Computed values

According to r2SCAN+rVV10, Mg2Zr3N5 (I4/mmm) has an atomic volume of 11.4 Å³ per atom. According to r2SCAN+rVV10, rhombohedral KNaTa2O6 (R3) has an atomic volume of 12.4 Å³ per atom. According to r²SCAN, tetragonal Mg3Hf2TiPt6 (I4/mmm) has an atomic volume of 16.5 Å³ per atom. According to rev-vdW-DF2, 2H-tungsten telluride has an atomic volume of 25.5 Å³ per atom. In the lab, MnB (Pnma) shows a volume of 8.58 Å³/atom (diffraction). According to r²SCAN, tetragonal manganese monoboride (I4_1/amd) has an atomic volume of 8.4 Å³ per atom. At the r²SCAN level, Cu3SeS2 (R-3m) shows an atomic volume of 17.9 Å³ per atom. At the r2SCAN+rVV10 level, rhombohedral Ti6W3Hg (R3m) shows an atomic volume of 16.3 Å³ per atom. At the HSE level, orthorhombic K4MgPtS4 (Pccm) shows an atomic volume of 26.9 Å³ per atom. At the HSE level, monoclinic LaIn3S6 (P2_1/m) shows an atomic volume of 22.5 Å³ per atom. At the rev-vdW-DF2 level, NH4MgF3 (P-4m2) shows an atomic volume of 7.6 Å³ per atom. According to r2SCAN+rVV10, tetragonal In3SbSe2 (I4/mmm) has an atomic volume of 25.7 Å³ per atom. At the r²SCAN level, tetragonal KBa4Be2Ti2B6O18ICl2 (P4_2nm) shows an atomic volume of 14.7 Å³ per atom.